Computed values

Compound  Space group  Functional  Volume per atom [Å³/atom]  observed
mercury(II) fluoride  I4_1/amd  DFT-PBE  23.6  HgF2 (Fm-3m): volume 14.17 Å³/atom (diffraction)
Co3FeO4(OH)4  Cm  DFT (r2SCAN)  7.2  -